{"formula": "AgInC4N4", "sg": "P-43m", "xc": "vdW-DF3-opt2", "mean atomic volume [A^3/atom]": 25.9}
{"formula": "Mg2ZrO4", "sg": "Pbam", "xc": "SCAN0", "calculated Eg^dir [eV]": 6.676}
{"formula": "CoPd5", "sg": "P-62m", "xc": "TM", "net magnetic moment μ [μB per atom]": 0.64}
{"formula": "Zn2Cd2SeTe3", "sg": "Amm2", "xc": "PET-MAD-S 1.6 (machine-learned potential)", "mean atomic volume [A^3/atom]": 30.2}
{"formula": "hexagonal InGaO3", "case": "-2.25% [11-20] uniaxial strain", "xc": "PET-OMat-S (machine-learned potential)", "strain energy [meV atom⁻¹]": 3.368, "uniaxial stress σ (positive in tension) [GPa]": -4.082}
{"formula": "TiPtGe", "sg": "P63mc", "xc": "r²SCAN", "remark": "doubtful", "electron-phonon resistivity at 300 K [μΩ-cm]": 58.5, "experiment": "TiPtGe (Pnma): resistivity 1085 μΩ cm (polycrystal, 300 K, four-probe)"}
{"formula": "Ag2In4Ni2BiSb3", "sg": "C2", "xc": "BEEF-vdW", "formation enthalpy [eV atom⁻¹]": 0.07}
{"formula": "HfTa2N", "sg": "P4/nmm", "xc": "MACE-MPA-0 (machine-learned potential)", "lowest optical-branch frequency at the BZ center (negative for an imaginary mode) [cm⁻¹]": 59.10}
{"formula": "trigonal GeSb4Te7", "case": "-0.75% [11-20] uniaxial strain", "xc": "HSE06", "calculated Eg^dir [eV]": 0.540}
{"formula": "MoPt2", "sg": "Immm", "case": "-1.5% [100] uniaxial strain", "xc": "PBEsol", "mean atomic volume [A^3/atom]": 14.8, "experiment": "unstrained MoPt2 (Immm): volume 15.06 Å³/atom (diffraction)"}
{"formula": "Hf5VPd4", "sg": "Cmmm", "xc": "MACE-MPA-0 (machine-learned potential)", "formation enthalpy [eV atom⁻¹]": -0.48}
{"formula": "In2AlPSb2", "sg": "I-4m2", "xc": "r²SCAN", "mean atomic volume [A^3/atom]": 30.0}
{"formula": "Li2AlIrO4", "sg": "P2/m", "case": "+2% biaxial strain in the (100) plane, other dimensions held", "xc": "LDA", "calculated Eg^dir [eV]": 1.596}
{"formula": "Mg2Si2PSb2As", "sg": "C2", "xc": "LDA", "formation enthalpy [eV atom⁻¹]": -0.15}
{"formula": "Ta2Cu", "sg": "I4/mmm", "case": "constrained to the Ta2Pt lattice", "xc": "PET-OMat-S (machine-learned potential)", "lowest optical-branch frequency at the BZ center (negative for an imaginary mode) [cm⁻¹]": 81.46}
{"formula": "LuIn2GaN4", "sg": "P3m1", "xc": "LAK", "electron effective mass [m_0]": 0.15}